Calculated properties

rutile-type ruthenium dioxide, -1% strain applied along the [001] axis; PET-MAD-S 1.6 (machine-learned potential); cell volume per atom 10.4 Å^3/atom; vs experiment: unstrained RuO2 (P42/mnm): volume = 10.46 Å³/atom (diffraction)
ZnSnCSe (No. 24), +1.5% strain applied along the [010] axis; PBE; cell volume per atom 20.0 Å^3/atom
KCrF3 (Pm-3m); SevenNet-0 (machine-learned potential); cell volume per atom 15.1 Å^3/atom; vs experiment: KCrF3 (I4/mcm): volume = 14.69 Å³/atom (diffraction)
BaK$_2$S$_2$ (No. 164); LDA; cell volume per atom 30.4 Å^3/atom
Sn$_3$Si (No. 156); SevenNet-l3i5 (machine-learned potential); cell volume per atom 31.9 Å^3/atom
PtCu2O4 (I41/a); PET-MAD-S 1.6 (machine-learned potential); cell volume per atom 10.7 Å^3/atom
HfSnO$_4$ (No. 14); PW91; cell volume per atom 12.9 Å^3/atom
sodium niobate (NaNbO$_3$) (No. 160); PBE; cell volume per atom 12.8 Å^3/atom; vs experiment: NaNbO3 (Pbcm): volume = 11.88 Å³/atom (diffraction)
Hf$_3$W$_3$Zr$_2$C$_4$ (No. 156), (0001) in-plane biaxial strain of +3.6%; PET-MAD-S 1.6 (machine-learned potential); cell volume per atom 15.6 Å^3/atom
Hf$_2$TiN$_3$ (No. 12), -2% strain applied along the [001] axis; PET-OMAD-S (machine-learned potential); cell volume per atom 10.7 Å^3/atom
Ti8CN3 (C222); PET-OMAD-S (machine-learned potential); cell volume per atom 12.5 Å^3/atom
PtNiAl$_2$ (No. 4), (010) in-plane biaxial strain of +1.6%; MACE-MPA-0 (machine-learned potential); cell volume per atom 13.9 Å^3/atom
Sn$_6$C$_5$ (No. 12); PBEsol; cell volume per atom 15.0 Å^3/atom
TiSi$_3$O$_8$ (No. 42); MACE-MPA-0 (machine-learned potential); cell volume per atom 19.6 Å^3/atom
calcium cyanamide (CaCN$_2$) (No. 166), -1.2% strain applied along the [11$\bar{2}$0] axis; SCAN; cell volume per atom 14.3 Å^3/atom; vs experiment: unstrained CaCN2 (R-3m): volume = 14.54 Å³/atom (diffraction)
Ag2CuSn (Pm); MACE-MPA-0 (machine-learned potential); cell volume per atom 17.8 Å^3/atom